Calculated properties

crystal & space group & system & lab value & method & volume [Å³ per atom] \\
\hline
Zr6FeBi2 & P-62m & - & - & DFT (r2SCAN) & 22.1 \\
BiI$_{6}$KMg & P312, #149 & under 3 GPa & - & DFT (r2SCAN) & 38.0 \\
scheelite-type scandium vanadate & I4$_{1}$/a, #88 & -1.6% uniaxial deformation along [110] & unstrained ScVO4 (I41/amd): volume = 11.72 Å³/atom (diffraction) & hybrid DFT (HSE06) & 10.4 \\
CrF$_{6}$Tl & R-3, #148 & - & - & DFT (r2SCAN) & 13.4 \\